compound  symmetry  system  method  remark  highest zone-center phonon [cm⁻¹]  experimental value
hexagonal SrO (strontia)  #194  constrained to the BaO lattice  DFT (r2SCAN)  without LO-TO splitting  266  unstrained SrO (Fm-3m): highest zone-centre phonon 224 cm⁻¹
cubic PbHg3Te4  #215  -  PET-MAD-S 1.6 (machine-learned potential)  without LO-TO splitting  122  -
trigonal ordered Sn0.5Ge1.5C  #156  (0001) in-plane biaxial strain of -0.8%  DFT (r2SCAN)  without LO-TO splitting  658  -
Zn2PN3  Cmc21  -2% uniaxial strain along [100]  DFT (PBEsol)  without LO-TO splitting  985  -
cubic Nb2VMo  #216  -  PET-OMAD-S (machine-learned potential)  without LO-TO splitting  262  -
CeSnO4  P4/mmm  -4.5% biaxial strain in the (001) plane, other dimensions held  SevenNet-l3i5 (machine-learned potential)  without LO-TO splitting  636  -
tetragonal Pd5AgTe  #123  -  PET-OMat-S (machine-learned potential)  without LO-TO splitting  194  -
trigonal CsYHgBr6  #149  -  r2SCAN+D3(BJ)  without LO-TO splitting  199  -
orthorhombic FrCs3Br4  #65  -  HSEsol  without LO-TO splitting  85  -
tetragonal ordered GaAs0.2Sb0.8  #119  -  DFT (r2SCAN)  without LO-TO splitting  244  -
trigonal ordered Cd0.5Mg0.5S0.5Se0.5  #156  -  r2SCAN+D3(BJ)  without LO-TO splitting  386  -
cubic Pt7Ni  #225  (001) in-plane biaxial strain of +2%  DFT (r2SCAN)  doubtful: the differences between the cells may be largely numerical noise or rounding; without LO-TO splitting  198  -